DFT results

InAl2C [P63/mmc] by vdW-DF-C09 → average DOS within approximately ±0.2 eV of the Fermi level 0.136 states/eV per atom
monoclinic Cd5Be3S7Te [Cm], -2% uniaxial strain along [010] by HSE06 hybrid DFT → calculated Eg 2.23 eV
hexagonal InGaS3 [P63/mmc] by MACE-MPA-0 (machine-learned potential) → G_Hill 27.68 GPa, Young's modulus E in the Hill approximation 74.35 GPa, elastic stiffness c11 112.0 GPa, elastic stiffness c12 77.89 GPa, elastic stiffness c13 45.96 GPa, elastic stiffness c33 146.8 GPa
tetragonal Mn4FePtNi4 [P4mm], -0.8% biaxial strain in the (001) plane by HISS → cell volume per atom 13.3 Å³ per atom
monoclinic K2SrCd2Te4 [C2/m] by mBEEF → calculated Eg 1.91 eV
triclinic C4H4N2O3 [P-1] by r2SCAN+D3(BJ) → cell volume per atom 8.8 Å³ per atom; vs measured: volume 9.08 Å³/atom (150 K, diffraction)
cubic calcium metasilicate perovskite, -3% uniaxial strain along [001] by rigid-ion Morse (force field) → cell volume per atom 9.6 Å³ per atom; vs measured: unstrained CaSiO3 (P-1): volume 13.36 Å³/atom (diffraction)
SnAu2H8 [P-1], -1.6% uniaxial strain along [100] by rev-vdW-DF2 (remark: doubtful: the average over energy may be far from the value at the Fermi level itself, and can even change the other way) → average DOS within approximately ±0.4 eV of the Fermi level 0.058 states/eV per atom
tetragonal Y2Pt5P2 [P4/mmm] by r2SCAN meta-GGA (remark: doubtful) → average DOS within approximately ±0.2 eV of the Fermi level 0.290 states/eV per atom
orthorhombic tin(II) bromide (SnBr2) [Pnma], +3% uniaxial strain along [001] by rev-vdW-DF2 (remark: doubtful) → directional harmonic mean hole mass ⟨1/mh*⟩⁻¹ 1.369 m₀
rhombohedral Ti3Nb2V2N7 [R3m], +0.75% biaxial strain in the (0001) plane by DFT (PBEsol) (remark: doubtful) → strain energy per atom 1.555 meV/atom
monoclinic BaSr2Ag3O6 [C2/m] by DFT-LDA → calculated Eg 0.00 eV
tetragonal Zr3Co2Cu [P4/mmm] by MACE-MPA-0 (machine-learned potential) → lowest optical-branch frequency at the BZ center (negative for an imaginary mode) 46.36 cm⁻¹
alpha-vanadium pentoxide, +1.5% shear strain between [010] and [001] by HSE06 hybrid DFT (remark: doubtful: it relaxed to a cell whose proportions differ from the given one's by over 8%) → calculated lowest direct bandgap 4.019 eV, strain energy per atom 0.204 meV/atom, shearing stress 0.317 GPa; vs measured: unstrained V2O5 (Pmmn): smallest direct gap 2.3 eV (powder, diffuse reflectance)
Ag6Au2In [Immm], on the lattice of Cu2Ag6In by DFT-LDA → average DOS within approximately ±0.2 eV of the Fermi level 0.270 states/eV per atom
TaNb5C6 [R32] by r2SCAN meta-GGA → unit-cell edge length a 6.406 angstrom, unit-cell edge length c 13.32 angstrom, density 7.553 g cm⁻³, mean NN distance 2.132 angstrom, minimum distance from C to its nearest neighbors 2.126 angstrom, longest C bond length in the first coordination shell 2.226 angstrom
rhombohedral HgSc4As4Se [R3m] by SCAN (remark: doubtful) → me* 0.33 m₀
orthorhombic Au2CdSiSe4 [Pmn21] by M05 → calculated Eg 2.70 eV
monoclinic C6H2Br4 [P21/c] by HSE06+D3(BJ) (remark: doubtful: it includes the strain energy of another functional's geometry) → formation energy from the elements 0.01 eV per atom
TaAg6Al5 [Cmmm], on the lattice of TaRu6Al5 by HSE06 hybrid DFT → calculated Eg 0.00 eV
monoclinic cobalt monogermanide [C2/m] by HSE12s → average DOS within approximately ±0.2 eV of the Fermi level 0.292 states/eV per atom
Mg3CoAu2 [P4/mmm] by LAK (remark: doubtful: it includes the strain energy of another functional's geometry) → formation energy from the elements -0.18 eV per atom
monoclinic TlGeTe3 [P21/m], at 0.5 GPa by r2SCAN meta-GGA (remark: doubtful: the cells may differ in a second way, such as a distortion that only some of them made, so their differences needn't come from the stated change) → average DOS within approximately ±0.2 eV of the Fermi level 0.391 states/eV per atom
orthorhombic ordered Rb0.8Na0.2I [Immm] by r2SCAN meta-GGA → formation energy from the elements -1.78 eV per atom